First-principles data

## rutile SnO2, under uniaxial strain of -0.5% in the [001] direction
GGA-PBEsol results
remark: without LO-TO splitting
highest zone-center phonon frequency: 735 cm-1
experiment: unstrained SnO2 (rutile, P42/mnm): highest zone-centre phonon 779.5 cm⁻¹ (powder, 80 K, Raman spectroscopy)

## SbBN2 [P-4m2], same cell size and shape as AlBN2
GGA-PBEsol results
mean distance to the nearest neighbour: 1.643 Å
mean distance from the Sb site to its 4 nearest neighbours: 2.045 Å

## LaAuGe (lanthanum gold germanide) [P63mc]
r2SCAN+D3(BJ)-ATM results
formation energy: -0.98 eV/atom

## cubic Rb2S
HSE results
calculated smallest direct gap: 3.446 eV

## zincblende AlP
GW (G0W0@PBE) results
calculated smallest direct gap: 4.136 eV
experiment: smallest direct gap 3.6 eV (298 K)

## Ca3PbS4 [Pm-3m]
GGA-PBEsol results
volume: 23.4 Å³/atom

## B2NP [Amm2], under uniaxial strain of -1.5% in the [100] direction
PBE+D3 results
volume: 10.6 Å³/atom

## intermetallic Ru2RhPt [P4mm]
GGA-PBEsol results
remark: without LO-TO splitting
highest zone-center phonon frequency: 226 cm-1

## intermetallic Ag2CuRu [P3m1], same cell size and shape as Ag2CuAl
DFT-LDA results
remark: doubtful
largest spin moment on one atom: 0.001 μB

## θ-TaN [P-6m2], at 6 GPa
MS2 results
volume: 10.5 Å³/atom
experiment: TaN (P-6m2) at ambient pressure: volume 10.78 Å³/atom (diffraction)

## WMoSi [F-43m]
RPBE results
density of states within about 0.2 eV of the Fermi level: 0.731 states/eV per atom
mean Fermi velocity: 4.996 10⁵ m/s

## KLaTe2 (potassium lanthanum telluride) [R-3m]
PET-MAD-S 1.6 (machine-learned potential) results
volume: 39.0 Å³/atom
experiment: volume 38.36 Å³/atom (diffraction)